Simulation summary

Formula & Space group & System & Functional & Remark & Result & measured \\
\hline
triclinic Na3NiO3 & P-1, No. 2 & temperature: 300 & Boltzmann equation in the hybrid HSE06 & - & phonon ⟨Γ/ω⟩ at 300 K (HSE06, BTE) 4.24 %; proportion of lattice thermal conductivity due to interband phonon tunnelling at 300 K (Boltzmann transport, HSE06) 19.62 % & - \\
Cu2MgSiSe4 & Pmn21 & - & r2SCAN meta-GGA & - & c-axis lattice thermal conductivity at 300 K from the Boltzmann transport equation with r2SCAN 3.73 W/(m K) & - \\
rhombohedral Na7BiO6 & R3, No. 146 & - & r²SCANh & - & E_f -1.41 eV per atom & - \\
orthorhombic ZnInAsSe & Pmn2_1, No. 31 & - & HSE06 hybrid DFT & - & mean atomic volume 25.9 Å³ per atom & - \\
orthorhombic YMoB4 & Pbam, No. 55 & temperature: 300 & r2SCAN meta-GGA & - & c-axis lattice thermal conductivity at 300 K from the Boltzmann transport equation with r2SCAN 48.65 W/(m K) & - \\
rhombohedral MgCrF6 & R-3, No. 148 & - & r²SCAN+U & - & G-modulus 36 GPa; Young's modulus 76 GPa & - \\
monoclinic Ge(SeO3)2 & P2_1/c, No. 14 & - & HSE06 hybrid DFT & - & a-axis lattice thermal conductivity at 300 K (BTE, HSE06) 13.19 W/(m K); HSE06 phonon thermal conductivity in the b direction at 300 K from Boltzmann transport theory 6.54 W/(m K); lattice thermal conductivity along the c axis at 300 K (BTE, HSE06) 9.98 W/(m K); phonon mean free path at 50% cumulative lattice thermal conductivity at 300 K (BTE, HSE06) 57.5 nm; HSE06-BTE average κ_lat at 300 K with no isotope scattering 9.63 W/(m K); HSE06-BTE ratio of four-phonon to total scattering for heat-conducting modes at T = 300 K 7.9 % & - \\
CaRhP & P213 & (110) surface & r2SCAN meta-GGA & - & work function φ 2.60 eV & - \\
WRu4Ga3 & Im-3m & spin-orbit: if heavy & the Boltzmann equation for a metal (on r²SCAN's electron-phonon coupling, with PBEsol's spin-orbit correction) & - & ρ_ph(300 K) from r2SCAN with any SOC correction 19.48 μΩ-cm; phonon-limited resistivity along the most conductive direction at 300 K 19.48 μΩ-cm; ratio of the largest to the smallest principal resistivity 1.00; electron mean free path λ at 300 K (r2SCAN, with any SOC correction) 8.1 nm; r2SCAN Drude scattering time τ of electrons at 300 K, including any SOC correction 14.6 fs; r2SCAN resistivity of a square wire of width 8 nm at 300 K, including any spin-orbit correction 29.0 μΩ-cm & - \\
tetragonal Lu2BC2 & I4/mmm, No. 139 & - & the Boltzmann equation for a metal (r²SCAN, scaled by Ziman's formula, with PBEsol's spin-orbit correction) & - & ρ_ph(77 K) from Ziman's formula (r2SCAN, with any SOC correction) 2.53 μΩ-cm & - \\
triclinic Cu2Fe3S10 & P1, No. 1 & - & r2SCAN meta-GGA & the magnetic order is undecided & total magnetic moment per atom 0.07 μ_B/atom & - \\
triclinic Zr6ZnO & P-1, No. 2 & - & r2SCAN meta-GGA & - & E_f -0.77 eV per atom & - \\
rhombohedral Sn2O3 & R-3, No. 148 & - & rev-vdW-DF2 & - & total magnetic moment per atom 0.00 μ_B/atom & - \\
hexagonal InGaS3 & P6_1, No. 169 & - & HSE06 hybrid DFT & - & calculated energy band gap 3.20 eV & band gap = 2.73 eV (imaging spectroscopic ellipsometry) \\
aluminate sodalite Ca4Al6O12Te & - & temperature: 300, mass of: Ca, mass: 112.4 & Boltzmann equation in r²SCAN, with Ca's mass set to 112.4 & - & mean fractional linewidth ⟨Γ/ω⟩ at T = 300 K from the phonon BTE (r2SCAN, one element assigned a different mass) 2.83 %; Γ_4ph/Γ_total of heat-carrying phonons at 300 K (r2SCAN, BTE, mass of one element changed) 18.9 % & - \\
tetragonal Nb2OsB2 & P4/mnc, No. 128 & (111) slab & r2SCAN meta-GGA & - & E_surf 3.06 J/m2 & - \\
monoclinic Ba7Au5 & C2/m, No. 12 & - & r2SCAN meta-GGA & - & mean atomic volume 40.7 Å³ per atom & - \\
monoclinic BaSi(PO4)2 & C2/m, No. 12 & - & r²SCAN0 & - & ion-clamped dielectric constant 2.59; lowest optical phonon frequency at Γ 91 1/cm; highest Γ-point phonon frequency including LO–TO splitting 1310 1/cm & - \\
rhombohedral IrTe6I3 & R-3c, No. 167 & - & rev-vdW-DF2 & - & calculated minimum vertical gap between the valence and conduction bands 0.71 eV & - \\
hexagonal Ti2GeH & P6_3/mmc, No. 194 & - & r2SCAN meta-GGA & - & mean atomic volume 12.6 Å³ per atom & - \\
trigonal CoPd2F9 & P-3, No. 147 & temperature: 300 & Boltzmann equation in r²SCAN & - & r2SCAN Boltzmann-equation mean phonon linewidth relative to frequency at 300 K 2.40 % & - \\
orthorhombic Ti4GeSi7 & I2_12_12_1, No. 24 & (101) slab & r2SCAN meta-GGA & - & E_surf 1.92 J/m2 & - \\
orthorhombic MnNiGe & - & - & r2SCAN meta-GGA & - & maximum magnetic moment on an individual atom 3.53 Bohr magnetons; saturation magnetisation μ_0M_s 0.98 T; magnitude of the spin polarization at the Fermi level 3 %; lowest energy among non-FM spin configurations, referenced to FM 6 meV per magnetic atom & - \\
monoclinic Sc4SeS5 & C2/m, No. 12 & - & r2SCAN meta-GGA & - & c-axis lattice thermal conductivity at 300 K from the Boltzmann transport equation with r2SCAN 2.97 W/(m K) & - \\
monoclinic Na3Cu2FeO6 & C2/m, No. 12 & - & r²SCAN+U & - & calculated density 4.70 g/cm3; formation energy with respect to competing phases 30 meV per atom & - \\
V2Mn3Al & Cmmm & - & r2SCAN meta-GGA & - & incompressibility 102 GPa & - \\
monoclinic Bi2AlSe4Br & C2/m, No. 12 & - & AMSET without the carriers' screening of phonons (r²SCAN's bands fitted to HSE06's, with spin-orbit coupling) & - & electron mobility at 600 K (AMSET) 12 cm2/V·s; maximum n-type power factor at 600 K (AMSET) 6.6 μW/(cm K²); Seebeck coefficient calculated with AMSET at 600 K and an electron concentration of 10¹⁹ cm⁻³ -382 uV/K; maximum figure of merit zT under electron doping at 600 K using an assumed lattice thermal conductivity 0.32; μ_e (AMSET, 600 K, second-best axis) 8 cm2/V·s; polar optical phonon scattering rate of electrons in the pure crystal at 600 K 249.8 per ps & - \\
Sr(IO3)2·H2O & P21/c & gap: own, wavelength: 589, thickness: 500 & r²SCAN with independent particles and r²SCAN0's gap, at 589 nm & - & n at 589 nm (for ħω < direct E_g) 1.777; double refraction at 589 nm (if that is longer than the direct-gap wavelength) 0.070 & - \\
Na2Au & I4/mcm & - & r2SCAN meta-GGA & - & calculated density 5.40 g/cm3; formation energy with respect to competing phases -13 meV per atom; crystal binding energy relative to isolated atoms 2.14 eV per atom; total DOS at the Fermi energy 0.29 per eV per atom & - \\
tetragonal TiOF & P4/mmm, No. 123 & - & DFT-LDA & - & G-modulus 111 GPa; Young's modulus 286 GPa & - \\
tetragonal AgMg2GaS4 & I-42m, No. 121 & - & HSE06 hybrid DFT & - & maximum directional lattice thermal conductivity κ_lat at T = 300 K (BTE with HSE06 force constants) 3.87 W/(m K) & - \\
B2 MnNi & Pm-3m, No. 221 & - & r²SCAN+DMFT at 600 K with a fixed double counting, paramagnetic, with an assumed rate for phonons & - & ρ_DMFT(600 K) 105 μΩ-cm & - \\